First-principles data

Q: What does r²SCAN give for Hf2CuSi4 (Cmcm, No. 63)?
A: The volume is 15.5 Å³/atom.

Task: estimate the r²SCAN+rVV10 result for Pt2TlSb (P-6m2, No. 187).
Answer: volume 20.7 Å³/atom

Q: What does r²SCAN+rVV10 give for Ce4B2C3N (Amm2, No. 38)?
A: The volume is 14.7 Å³/atom.

Task: estimate the r²SCAN+rVV10 result for Tl3PaSe4 (I-43m).
Answer: volume 30.6 Å³/atom

Q: What does r²SCAN give for Th2Rh2Pb (Cmmm, No. 65)?
A: The volume is 24.3 Å³/atom.

Q: What does r²SCAN give for AcAl4 (I4/mmm, No. 139)?
A: The volume is 22.4 Å³/atom.

Task: estimate the r²SCAN+rVV10 result for tetragonal CsPb2Cl5 (I4/mcm, No. 140).
Answer: volume 29.6 Å³/atom
As measured, CsPb2Cl5 (I4/mcm) has a volume of 30.19 Å³/atom (223 K, diffraction).

Task: estimate the r²SCAN+rVV10 result for HfSiSe (P4/nmm, No. 129).
Answer: volume 18.1 Å³/atom
In experiments on it, the volume is 18.27 Å³/atom (diffraction).

Task: estimate the r²SCAN result for Ni2FeSe4 (C2/m).
Answer: volume 17.9 Å³/atom

Q: What does r²SCAN give for CdGa4Te8 (P-42m)?
A: The volume is 33.9 Å³/atom.

Q: What does r²SCAN give for BaAgAs (P4/nmm, No. 129)?
A: The volume is 27.5 Å³/atom.
Measurements on BaAgAs (P63/mmc) find a volume of 27.32 Å³/atom (diffraction).

Q: What does r²SCAN give for Ba3AgSbO6 (R-3c, No. 167)?
A: The volume is 16.8 Å³/atom.